Measurements on CsI (Pm-3m) find a band gap of 6.2 eV.
Task: estimate the BEEF-vdW result for B2 cesium iodide.
Answer: calculated VBM–CBM gap 3.76 eV

Task: estimate the r2SCANh result for K3Nb2AsSe11 [Cc, monoclinic] (on the r2SCAN+rVV10 structure).
Answer: calculated VBM–CBM gap 1.96 eV

As measured, Cs2HgSn3S8 (P212121) has a band gap of 2.72 eV (orthorhombic).
Task: estimate the B3LYP result for Cs2HgSn3S8 [P212121] (remark: it relaxed far from the starting structure).
Answer: calculated VBM–CBM gap 3.08 eV

Q: What does PBE0 give for lawrencite (FeCl2) [R-3m]?
A: The calculated VBM–CBM gap is 4.41 eV.

When AgCl (Fm-3m) is measured, the band gap is 3.25 eV.
Q: What does B3LYP give for B1 silver chloride (on the r2SCAN structure)?
A: The calculated VBM–CBM gap is 2.71 eV.

Q: What does r2SCANh give for layered LCO?
A: The calculated VBM–CBM gap is 3.43 eV.

Measurements on MgWO4 (P2/c) find a band gap of 4.06 eV (wolframite, direct, optical absorption).
Q: What does PBEsol with its own U and V give for wolframite-type magnesium tungstate [P2/c, monoclinic] (on the r2SCAN structure)?
A: The calculated VBM–CBM gap is 3.92 eV.

Task: estimate the PBE0 result for strontium peroxide (SrO2) [I4/mmm, tetragonal].
Answer: calculated VBM–CBM gap 5.35 eV

Q: What does r2SCAN+DMFT on the frontier bands at 600 K, paramagnetic give for CuHg(SeO3)2 [P21/c, monoclinic] (on the r2SCAN structure)?
A: The calculated VBM–CBM gap is 3.40 eV.

When SiC (F-43m) is measured, the band gap is 2.4 eV (cubic 3C zincblende).
Q: What does r2SCAN+D4 give for 3C-SiC [F-43m]?
A: The calculated VBM–CBM gap is 1.71 eV.

In the lab, ZnFe2O4 (Fd-3m) shows a band gap of 1.88 eV.
Task: estimate the LAK result for spinel zinc ferrite [Fd-3m, cubic] (on the r2SCAN+U structure).
Answer: calculated VBM–CBM gap 1.30 eV

Experimentally, PbTe (Fm-3m) has a band gap of 0.31 eV (direct).
Q: What does r2SCANh give for rock-salt PbTe [Fm-3m] (on the r2SCAN+rVV10 structure)?
A: The calculated VBM–CBM gap is 1.38 eV.

As measured, Na3Sn2ClF6 (R-3c) has an optical gap of 3.88 eV (UV-vis-NIR diffuse reflectance edge).
Q: What does r2SCAN0 give for Na3Sn2ClF6 [R-3c]?
A: The calculated VBM–CBM gap is 5.22 eV.

Q: What does GLLB-SC give for enargite-type copper thiophosphate (on the r2SCAN structure)?
A: The calculated VBM–CBM gap is 2.44 eV.

In the lab, Ba2GaSe4 (P21/c) shows a band gap of 1.63 eV (UV/vis/NIR diffuse reflectance).
Q: What does r2SCAN0 give for Ba2GaSe4 [P21/c, monoclinic]?
A: The calculated VBM–CBM gap is 2.89 eV.

In experiments on BaMgF4 (Cmc21), the optical gap is 9.5 eV (absorption onset from transmission and excitation spectra).
Q: What does HSE06+D3 give for barium magnesium fluoride (BaMgF4) [Cmc21, orthorhombic]?
A: The calculated VBM–CBM gap is 9.41 eV.